{"formula": "Ni₂CoMn", "sg": "I4/mmm, #139", "case": "(100) face, 3.5 Å thick layer", "xc": "DFT-HSE06", "calculated VBM–CBM gap [eV]": 0.0}
{"formula": "AuAgIn4", "sg": "P4/mmm", "case": "(101) surface, 7.6 Å film", "xc": "r²SCAN+SOC", "calculated VBM–CBM gap [eV]": 0.0}
{"formula": "ordered Hg₀.₂₅Zn₀.₇₅S₀.₂₅Se₀.₇₅", "sg": "Cm, #8", "case": "(010) face, 10.0 Å thick layer", "xc": "DFT-HSE06", "calculated VBM–CBM gap [eV]": 2.3}
{"formula": "IrLaO₄", "sg": "P2₁/c, #14", "case": "(001) face, 3.7 Å thick layer", "xc": "DFT-HSE06", "calculated VBM–CBM gap [eV]": 2.1}
{"formula": "ordered Sb₂Se₀.₅Te₂.₅", "sg": "P2/m, #10", "case": "2D form, layer number N = 1", "xc": "HSE06+D3(BJ)", "calculated VBM–CBM gap [eV]": 0.9}
{"formula": "Nb₈TaTi₂", "sg": "C2/m, #12", "case": "(001) face, 12.3 Å thick layer", "xc": "DFT-PBEsol", "calculated VBM–CBM gap [eV]": 0.0}
{"formula": "MgCd2Y3Cu3", "sg": "Amm2", "xc": "DFT-PBEsol", "calculated VBM–CBM gap [eV]": 0.0}
{"formula": "TaMg₂N₃", "sg": "C2/m, #12", "xc": "optPBE-vdW", "calculated VBM–CBM gap [eV]": 1.2}
{"formula": "MoHfN₂", "sg": "Pnma, #62", "case": "(100) face, 8.1 Å thick layer", "xc": "DFT-HSE06", "calculated VBM–CBM gap [eV]": 0.0}
{"formula": "Ir₃Ru", "sg": "P4/mmm, #123", "case": "(110) face, 5.7 Å thick layer", "xc": "DFT-HSE06", "calculated VBM–CBM gap [eV]": 0.0}
{"formula": "RhCr", "sg": "P4/mmm, #123", "case": "(110) face, 7.4 Å thick layer", "xc": "DFT (LDA)", "remark": "doubtful", "calculated VBM–CBM gap [eV]": 0.0}
{"formula": "RuAl2", "sg": "Fddd", "case": "(100) surface, 10.6 Å film", "experimental value": "bulk RuAl2 (Fddd): band gap = 0.3 eV (polycrystal, 95% dense, Arrhenius fit of resistivity above 500 K)", "xc": "SCAN", "calculated VBM–CBM gap [eV]": 0.0}
{"formula": "Sr4PbS5", "sg": "I4/m", "case": "(110) surface, 20.0 Å film", "xc": "DFT-HSE06", "calculated VBM–CBM gap [eV]": 3.1}
{"formula": "ordered Li₄Sr₀.₅Ca₀.₅Bi₂", "sg": "P2/m, #10", "xc": "DD-RSH-CAM", "calculated VBM–CBM gap [eV]": 0.8}
{"formula": "InAg₃Mg₂", "sg": "P3̄m1, #164", "case": "(112̄0) face, 4.7 Å thick layer", "xc": "DFT (LDA)", "calculated VBM–CBM gap [eV]": 0.0}
{"formula": "HfSi3O8", "sg": "Immm", "xc": "HSE06@PBE", "calculated VBM–CBM gap [eV]": 5.7}
{"formula": "ScSb3Se4S2", "sg": "Pm", "xc": "HSE06+D3", "calculated VBM–CBM gap [eV]": 1.1}
{"formula": "Fe₂Ge", "sg": "I4/mmm, #139", "case": "(001) face, 11.6 Å thick layer", "xc": "DFT-HSE06", "calculated VBM–CBM gap [eV]": 0.0}
{"formula": "La3Ni3Ge2", "sg": "Cmcm", "case": "(010) surface, 10.3 Å film", "xc": "optB88-vdW", "calculated VBM–CBM gap [eV]": 0.0}
{"formula": "Nb2Ni", "sg": "I4/mcm", "xc": "HISS", "calculated VBM–CBM gap [eV]": 0.0}
{"formula": "FeCrSi", "sg": "F4̄3m, #216", "case": "(110) face, 16.8 Å thick layer", "xc": "DFT-HSE06", "calculated VBM–CBM gap [eV]": 0.0}
{"formula": "CuPd₂Sc", "sg": "I4/mmm, #139", "case": "(100) face, 6.0 Å thick layer", "xc": "DFT-HSE06", "calculated VBM–CBM gap [eV]": 0.0}
{"formula": "AuNiPd₂", "sg": "P4/mmm, #123", "case": "(110) face, 5.9 Å thick layer", "xc": "DFT-PBEsol", "calculated VBM–CBM gap [eV]": 0.0}
{"formula": "CuAu₃", "sg": "R3̄m, #166", "case": "(112̄0) face, 5.7 Å thick layer", "experimental value": "bulk CuAu3 (ordered L1_2, Pm-3m): band gap = 0 eV (metallic, no gap)", "xc": "DFT (LDA)", "calculated VBM–CBM gap [eV]": 0.0}
{"formula": "ordered AlTeCl₀.₅I₀.₅", "sg": "P1, #1", "xc": "DD-PBE0", "calculated VBM–CBM gap [eV]": 3.2}
{"formula": "Zn2InAl2", "case": "(100) film, about 10 Å thick (on the ordered crystal's own axes), with Tl for the outermost In", "xc": "HISS", "calculated VBM–CBM gap [eV]": 0.0}
{"formula": "ordered W₀.₅Mo₀.₅GeSi", "sg": "Amm2, #38", "xc": "HISS", "calculated VBM–CBM gap [eV]": 0.0}
{"formula": "Hg₂CdSTe₂", "sg": "Cmc2₁, #36", "case": "(100) face, 13.3 Å thick layer", "xc": "DFT-HSE06", "calculated VBM–CBM gap [eV]": 1.5}
{"formula": "Sc3HfZr2Ir6", "sg": "Cmmm", "xc": "DFT-HSE06", "calculated VBM–CBM gap [eV]": 0.0}
{"formula": "Sc2TiZn3", "sg": "P4/mmm", "case": "(110) surface, 9.1 Å film", "xc": "GAM", "calculated VBM–CBM gap [eV]": 0.0}
{"formula": "LuSeO3F", "sg": "P21/m", "case": "(010) surface, 13.8 Å film", "xc": "DFT-HSE06", "remark": "doubtful: the cells may differ in a second way, such as a distortion that only some of them made, so their differences needn't come from the stated change", "calculated VBM–CBM gap [eV]": 5.4}
{"formula": "FeRh2Sn", "sg": "I4/mmm", "case": "(100) surface, 8.2 Å film", "xc": "DFT-HSE06", "calculated VBM–CBM gap [eV]": 0.0}